- ferberite (FeWO4) (P2/c): BEEF-vdW (remark: in its own antiferromagnetic order) magnetic moment per atom 0.00 μB per atom
- rutile ZnF2 (P42/mnm): LDA (remark: the highest of several in any direction) zone-center LO phonon frequency 517 cm⁻¹
- iridarsenite (iridium diarsenide): r2SCAN+rVV10 E_f -0.56 eV/atom
- Ag3PO4 (P-43n): RPBE cell length a 6.229 Å [experiment: a = 6.01 Å (H2_1, diffraction)]
- dicobalt boride (Co2B) (#140): vdW-DF2 E_f -0.07 eV/atom
- rutile (titanium dioxide): vdW-DF-cx C33 491 GPa, C44 120 GPa, C66 229 GPa [experiment: C33 = 480 GPa (rutile, 298 K), C44 = 124.43 GPa (rutile, single crystal, 298 K), C66 = 194.77 GPa (rutile, single crystal, 298 K)]
- Ga2Ru (#70): HSE06+D3 mean atomic volume 13.4 Å³ per atom
- Cu2MnAl Heusler alloy (Fm-3m): PBE0 cell length a 6.011 Å [experiment: a = 5.9 Å]
- Cr2O3 (R-3c), on the r2SCAN+rVV10 structure: HSE (remark: on the structure from r²SCAN+rVV10) clamped-ion dielectric permittivity ε(∞) 5.27 [experiment: electronic permittivity = 6.5 (square of refractive index)]
- manganese bismuth telluride (Bi2MnTe4) (#166): GGA-PBEsol (remark: the highest polar mode's) TO phonon wavenumber at the Brillouin zone centre 149 cm⁻¹
- MoF5 (C2/m): r2SCAN0 calculated energy band gap 3.69 eV
- Nb2C (Pnma): HSE06+D3 E_f -0.66 eV/atom [experiment: Nb2C (β): formation enthalpy = -195 kJ/mol, or -0.67359 eV/atom (298.15 K)]
- Tl2Ba2CaCu2O8 (I4/mmm): HSE E_f -1.53 eV/atom
- monoclinic lithium metaborate: r²SCAN calculated direct gap E_g^dir 6.26 eV [experiment: optical gap = 7.56 eV (vacuum-UV transmission cutoff)]
- ytterbium telluride (YbTe) (#225): BEEF-vdW calculated energy band gap 0.00 eV [experiment: band gap = 1.7 eV (lower end of a quoted experimental range)]
- B2 nickel monoaluminide: BLYP C33 182 GPa, C44 92.2 GPa, C66 92.2 GPa [experiment: C44 = 116.8 GPa (single crystal)]
- W2BiSmO9 (#62): r2SCAN+rVV10 mean atomic volume 14.0 Å³ per atom [experiment: volume = 14.09 Å³/atom (293 K, diffraction)]
- SnGa4Ba4Se12 (#114): PBE0 cell length a 13.800 Å, cell length c 6.528 Å [experiment: a = 13.607, c = 6.51 Å (tetragonal)]
- B2 CdTm: revPBE+D3 speed of sound for longitudinal waves 3.35 km s⁻¹, shear wave velocity 1.81 km s⁻¹, Θ_D 202 K
- orthorhombic platinum silicide: GGA-PBEsol cell length a 5.573 Å, b lattice parameter 3.610 Å, cell length c 5.920 Å [experiment: a = 5.595, b = 3.603, c = 5.932 Å (diffraction, on the paper's own axes)]
- Rh2Si (#62): r²SCAN mean atomic volume 13.2 Å³ per atom
- cubic scandium fluoride: RPBE C33 211 GPa, C44 19.0 GPa, C66 19.0 GPa
- rutile iron(II) fluoride: r²SCAN cohesive energy (E_c) 4.50 eV/atom [experiment: cohesive energy = 4.29 eV per atom (heats of formation)]
- cubic BaF2 (Fm-3m): revPBE cell length a 6.331 Å [experiment: a = 6.2 Å]
- In2Ag2GeSe6 (#9): r2SCAN0 mean atomic volume 26.7 Å³ per atom [experiment: volume = 25.76 Å³/atom (diffraction)]
- ZnMn2As2 (#164), on the r2SCAN structure: G₀W₀@r2SCAN with spin-orbit coupling calculated energy band gap 0.85 eV
- xenotime-type lutetium phosphate: optB86b-vdW E_f -3.14 eV/atom [experiment: formation enthalpy = -1956 kJ/mol (powder, 298.15 K, oxide-melt solution calorimetry)]
- Fe4PrP12 (#204): RPBE C33 306 GPa, C44 110 GPa, C66 110 GPa
- δ-dinickel silicide: GGA-PBEsol mean atomic volume 10.6 Å³ per atom [experiment: volume = 10.87 Å³/atom (diffraction)]
- CdCs2Ge3S8 (#19): revPBE (remark: it relaxed far from the starting structure) calculated direct gap E_g^dir 2.39 eV [experiment: band gap = 3.38 eV (orthorhombic)]
- thallium bismuth telluride (TlBiTe2) (#166): r2SCANh calculated energy band gap 0.97 eV
- lithium zinc nitride (LiZnN) (#216): PBE0 calculated direct gap E_g^dir 2.55 eV [experiment: band gap = 1.91 eV (at an unstated temperature)]